TM gives Sn2Pb2MgTe5 (Imm2) an average volume per atom of 31.2 Å^3/atom.

r2SCAN+D3(BJ) gives BiSbOS2 (P4/nmm) (+3% (001) biaxial strain) (remark: without LO-TO splitting) a highest optical phonon frequency at Γ of 478 cm⁻¹.

SCAN0 predicts that ordered MnCd0.5Hg0.5S1.5Se0.5 (Pm) (remark: not the ground state) has a computed electronic band gap of 2.19 eV.

LDA predicts that In2Al3P5 (I-4m2) (at 3 GPa) has a minimum optical phonon frequency ω_min at the Γ point (imaginary modes negative) of 54.55 cm⁻¹.

r2SCAN predicts that yttrium hypocarbide electride (+1.6% (0001) biaxial strain) has a computed electronic band gap of 0.00 eV. When unstrained Y2C (R-3m) is measured, the band gap is 0 eV (metallic, no gap).

r2SCAN gives ordered Cs0.5Rb0.5S (Imm2) an E_f of -1.11 eV/atom.

MACE-MPA-0 (machine-learned potential) gives In6Cd3Hf2La (C2/m) (remark: without LO-TO splitting) a highest optical phonon frequency at Γ of 174 cm⁻¹.

HSE06 predicts that Cu2ZnSiS4 (Pc) (+2% uniaxial strain along [100]) has an average volume per atom of 18.5 Å^3/atom. Experiment gives unstrained Cu2ZnSiS4 (Pmn21) a volume of 18.26 Å³/atom (296 K, diffraction).

LDA gives ordered TiSn0.5Ge0.5O4 (Cmmm) (lattice parameters set to Hf2SnGeO8 values) a computed smallest direct gap of 1.087 eV.

r2SCAN gives Al3Zn3Sb2AsSe3 (Cm) a directional harmonic mean hole mass ⟨1/m_h*⟩⁻¹ of 0.264 m_0 and an excess enthalpy over a mechanical mixture of R3m ZnAlAsSe and R3m ZnAlSbSe of 1.738 meV atom⁻¹.

MGGAC gives NbAg3Se3Te (R3m) an electron effective mass m* of 1.31 m_0.

PBEsol gives HfSc2Se4 (Cmmm) a unit-cell parameter a of 7.660 Å, a length of lattice vector b of 10.56 Å, a c-axis length of 3.728 Å, a density ρ of 6.432 g/cc and a mean nearest-neighbour distance of 2.657 Å.

HSE06 gives CrSnO2 (P63/mmc) (+1.5% biaxial strain in the (11-20) plane) a computed electronic band gap of 0.00 eV.

r2SCAN gives Ti2MoSn (Cmcm) an E_f of -0.38 eV/atom.

r2SCAN+SOC predicts that Ag2Ca3Si (P4/mmm) (lattice parameters set to Ca3Ag2Ga values) has an average DOS within approximately ±0.2 eV of the Fermi level of 0.458 states/eV per atom.

HSE06+D3(BJ) predicts that ScSb2Se2S2Br (C2/m) (+2% uniaxial strain along [010]) has a computed electronic band gap of 1.75 eV.

r2SCAN predicts that L21 AlCu2Ti (-1% (110) biaxial strain) (remark: without LO-TO splitting) has a highest optical phonon frequency at Γ of 312 cm⁻¹.

r2SCAN+D3(BJ) predicts that CuVTa2 (P42/mmc) has an average volume per atom of 15.3 Å^3/atom.

r2SCAN predicts that ordered Rb2Se0.5Te0.5 (R-3m) (remark: doubtful) has a directional harmonic mean hole mass ⟨1/m_h*⟩⁻¹ of 2.687 m_0.

PBEsol predicts that Pb2SiC3 (P3m1) has an average volume per atom of 15.9 Å^3/atom.

MACE-MPA-0 (machine-learned potential) gives Sc2Si2Se7 (C2/m) an arithmetic mean of the Voigt and Reuss shear moduli of 18.95 GPa, a Young's modulus (Voigt–Reuss–Hill average) of 49.62 GPa, a Hill-averaged Poisson ratio of 0.310, a polycrystalline P-wave velocity of 4.216 km/s, a v_t (polycrystal) of 2.214 km/s and a Debye temperature from elastic constants of 244.8 K.

HSE06 gives Ga3NAs2 (P3m1) (-1.2% (10-10) biaxial strain) a computed electronic band gap of 0.00 eV.

r2SCAN gives NaRb2TlF6 (R-3) (-0.75% biaxial strain in the (0001) plane) an average high-frequency dielectric constant of 2.199, a direction-averaged n(0) of 1.483 and a linear birefringence (e-ray index minus o-ray index) of 0.000.

PET-MAD-S 1.6 (machine-learned potential) predicts that GaIn2Ag3Pd3Pt3 (Cmm2) has an incompressibility of 131 GPa.